B2 AlCo, on the lattice of CoFe / EAM (force field) / shear modulus (Hill average) 70.92 GPa / Young's modulus (Hill average) 195.4 GPa / elastic constant C11 299.3 GPa / elastic constant C12 249.9 GPa / elastic constant C44 138.7 GPa / Poisson's ratio (Hill average) 0.378; vs measured: unstrained AlCo (B2, Pm-3m): Young's modulus 294 GPa
CeS (space group Fm-3m) / MACE-MPA-0 (machine-learned potential) / shear modulus (Hill average) 44.07 GPa / Young's modulus (Hill average) 109.8 GPa / elastic constant C11 198.2 GPa / elastic constant C12 8.89 GPa / elastic constant C44 24.91 GPa / Poisson's ratio (Hill average) 0.246
Mg2CdZnO4 (space group Cm) / MACE-MPA-0 (machine-learned potential) / shear modulus (Hill average) 68.35 GPa / Young's modulus (Hill average) 177.4 GPa / highest zone-centre vibration of the computed cell 574.7 cm⁻¹ / energy relative to the P4/mmm order -31.86 meV/atom
AlGaIn2O4 (space group P-3m1, no. 164) / PBE (remark: doubtful) / shear modulus (Hill average) 75.50 GPa / Young's modulus (Hill average) 191.2 GPa / elastic constant C11 258.1 GPa / elastic constant C12 85.99 GPa / elastic constant C13 43.03 GPa / elastic constant C33 372.2 GPa
Co$_2$Mo (space group Fd-3m) / r²SCAN+rVV10 (remark: doubtful) / shear modulus (Hill average) 92.20 GPa / Young's modulus (Hill average) 243.9 GPa / elastic constant C11 323.7 GPa / elastic constant C12 181.8 GPa / elastic constant C44 109.9 GPa / Poisson's ratio (Hill average) 0.323
VSiO4 (space group I41md) / MACE-MPA-0 (machine-learned potential) / shear modulus (Hill average) 128.9 GPa / Young's modulus (Hill average) 329.5 GPa / elastic constant C11 442.4 GPa / elastic constant C12 71.62 GPa / elastic constant C13 176.1 GPa / elastic constant C33 545.6 GPa
C$_6$Nb$_5$Ta (space group P-6) / MACE-MPA-0 (machine-learned potential) / shear modulus (Hill average) 80.11 GPa / Young's modulus (Hill average) 218.3 GPa / elastic constant C11 343.0 GPa / elastic constant C12 216.4 GPa / elastic constant C13 195.6 GPa / elastic constant C33 503.1 GPa
Mg3SSeTe (space group Imm2) / PBEsol / shear modulus (Hill average) 14.05 GPa / Young's modulus (Hill average) 38.27 GPa / Poisson's ratio (Hill average) 0.362 / longitudinal speed of sound in a polycrystal 4.514 km/s / transverse speed of sound in a polycrystal 2.098 km/s
CdO$_8$W$_2$Zn (space group P2) / PBEsol / shear modulus (Hill average) 42.30 GPa / Young's modulus (Hill average) 115.2 GPa / Poisson's ratio (Hill average) 0.362 / longitudinal speed of sound in a polycrystal 4.973 km/s / transverse speed of sound in a polycrystal 2.313 km/s
As$_2$Ga$_3$P (space group P3m1) / PBE / shear modulus (Hill average) 44.01 GPa / Young's modulus (Hill average) 108.1 GPa / elastic constant C11 131.7 GPa / elastic constant C12 37.07 GPa / elastic constant C13 29.13 GPa
ordered Si$_{1.5}$Ge$_{1.5}$N$_4$ (space group R3) / SevenNet-0 (machine-learned potential) / shear modulus (Hill average) 114.1 GPa / Young's modulus (Hill average) 291.8 GPa / elastic constant C11 398.4 GPa / elastic constant C12 141.7 GPa / elastic constant C13 117.2 GPa / elastic constant C33 431.7 GPa
cubic BaO$_3$Zr (space group Pm-3m), at 5 GPa / PET-MAD-S 1.6 (machine-learned potential) / shear modulus (Hill average) 107.1 GPa / Young's modulus (Hill average) 266.7 GPa / elastic constant C11 356.1 GPa / elastic constant C12 83.56 GPa / elastic constant C44 91.10 GPa / Poisson's ratio (Hill average) 0.245; vs measured: BaO3Zr (Pm-3m) at ambient pressure: shear modulus 97.2 GPa (polycrystal, 96% dense, 298 K), Young's modulus 240.5 GPa (polycrystal, 96% dense, 298 K), Poisson's ratio 0.31
rock-salt PbS / LDA / shear modulus (Hill average) 36.16 GPa / Young's modulus (Hill average) 91.76 GPa / elastic constant C11 164.7 GPa / elastic constant C12 16.83 GPa / elastic constant C44 21.41 GPa; vs measured: shear modulus 34.3 GPa (isotropic-solid value), Young's modulus 71.5 GPa (galena), C11 124 GPa (galena, 298 K), C12 29.8 GPa (300 K), C44 23 GPa (300 K)
AlB$_2$InN$_4$ (space group R3m) / PBEsol / shear modulus (Hill average) 49.39 GPa / Young's modulus (Hill average) 137.7 GPa / elastic constant C11 253.7 GPa / elastic constant C12 233.4 GPa / elastic constant C13 101.4 GPa
CoMoTi$_2$ (space group P4/mmm) / MACE-MPA-0 (machine-learned potential) / shear modulus (Hill average) 40.82 GPa / Young's modulus (Hill average) 112.9 GPa / elastic constant C11 237.6 GPa / elastic constant C12 124.5 GPa / elastic constant C13 119.3 GPa / elastic constant C33 240.9 GPa
Fe2Ni3 (space group P-3m1) / EAM (force field) / shear modulus (Hill average) 33.99 GPa / Young's modulus (Hill average) 95.51 GPa / elastic constant C11 255.4 GPa / elastic constant C12 162.6 GPa / elastic constant C13 82.43 GPa / elastic constant C33 342.4 GPa
ordered ZnS$_{0.5}$Te$_{0.5}$ (space group P-4m2) / Stillinger-Weber (force field) / shear modulus (Hill average) 33.87 GPa / Young's modulus (Hill average) 90.18 GPa / elastic constant C11 159.1 GPa / elastic constant C12 59.64 GPa / elastic constant C13 68.14 GPa / elastic constant C33 105.0 GPa
ordered Ta$_{0.5}$Nb$_{0.5}$P (space group Cm) / PET-OMAD-S (machine-learned potential) / shear modulus (Hill average) 100.4 GPa / Young's modulus (Hill average) 255.8 GPa / Poisson's ratio (Hill average) 0.274 / longitudinal speed of sound in a polycrystal 5.991 km/s / transverse speed of sound in a polycrystal 3.342 km/s / elastic Debye temperature 444.2 K
BrCsGeI$_2$ (space group P4/mmm) / PBEsol / shear modulus (Hill average) 13.41 GPa / Young's modulus (Hill average) 33.75 GPa / elastic constant C11 52.87 GPa / elastic constant C12 5.57 GPa / elastic constant C13 9.85 GPa
AsIn$_4$P$_2$Sb (space group R3m) / PET-OMat-S (machine-learned potential) / shear modulus (Hill average) 24.79 GPa / Young's modulus (Hill average) 63.21 GPa / elastic constant C11 81.02 GPa / elastic constant C12 29.21 GPa / elastic constant C13 26.76 GPa / elastic constant C33 93.99 GPa
CuCoAl (space group Pmmm), on the lattice of CuRhAl / PET-OMat-S (machine-learned potential) / shear modulus (Hill average) 40.26 GPa / Young's modulus (Hill average) 98.39 GPa / Poisson's ratio (Hill average) 0.222 / longitudinal speed of sound in a polycrystal 4.699 km/s / transverse speed of sound in a polycrystal 2.809 km/s / elastic Debye temperature 365.7 K
O$_3$SnZn (space group R32) / SevenNet-0 (machine-learned potential) / shear modulus (Hill average) 40.39 GPa / Young's modulus (Hill average) 111.4 GPa / elastic constant C11 234.9 GPa / elastic constant C12 144.2 GPa / elastic constant C13 102.5 GPa / elastic constant C33 220.1 GPa
wurtzite InP / GFN1-xTB (tight binding) / shear modulus (Hill average) 25.55 GPa / Young's modulus (Hill average) 68.07 GPa / elastic constant C11 103.4 GPa / elastic constant C12 51.91 GPa / elastic constant C13 43.14 GPa / elastic constant C33 126.5 GPa; vs measured: InP (F-43m): shear modulus 34.3 GPa (isotropic average of measured elastic constants), Young's modulus 89 GPa
Li$_2$O$_6$TaV (space group R-3) / MACE-MPA-0+D3(BJ) (machine-learned potential) / shear modulus (Hill average) 99.86 GPa / Young's modulus (Hill average) 246.6 GPa / elastic constant C11 291.8 GPa / elastic constant C12 74.40 GPa / elastic constant C13 100.8 GPa / elastic constant C33 258.8 GPa